Simulation summary

orthorhombic PtSn₄ (Ccce), uniaxial strain ∥ [100]: +1%
functional: HSE12
mean atomic volume: 23.6 Å³ per atom
measured: unstrained PtSn4 (Ccce): volume = 23.39 Å³/atom (diffraction)

rhombohedral SnZn₆S₇ (R3m)
functional: PET-OMat-S (machine-learned potential)
mean atomic volume: 21.7 Å³ per atom

monoclinic TaPt₂Se₃Te₃ (Cm), under an applied pressure of 2 GPa
functional: rVV10
mean atomic volume: 24.6 Å³ per atom

Pt2Cd2SeTe3 (I4/mmm)
functional: r2SCAN meta-GGA
mean atomic volume: 23.3 Å³ per atom

trigonal TiWS₃Se (P3m1)
functional: HSE06+D3(BJ)
mean atomic volume: 17.9 Å³ per atom

cubic TiMo₂ (Fd-3m)
functional: DFT (PBEsol)
mean atomic volume: 16.5 Å³ per atom

cubic LuGaO₃ (Pm-3m)
functional: DFT (PBEsol)
mean atomic volume: 10.8 Å³ per atom

orthorhombic Ba₄CuAuSi₆ (Fmm2)
functional: SevenNet-0 (machine-learned potential)
mean atomic volume: 26.0 Å³ per atom

cubic Be₅Fe (F-43m), uniaxial strain ∥ [001]: +3%
functional: TM
mean atomic volume: 8.2 Å³ per atom

ZrPd7 (Fm-3m), at 3 GPa
functional: HSE06 hybrid DFT
mean atomic volume: 15.3 Å³ per atom

AlB2-type CrB₂, +2% (0001) biaxial strain
functional: AM05
mean atomic volume: 7.4 Å³ per atom
measured: unstrained CrB2 (P6/mmm): volume = 7.82 Å³/atom (diffraction)

monoclinic C₂H₈CdI₂N₄Se₂ (P2₁/c)
functional: SevenNet-l3i5+D3(BJ) (machine-learned potential)
mean atomic volume: 15.9 Å³ per atom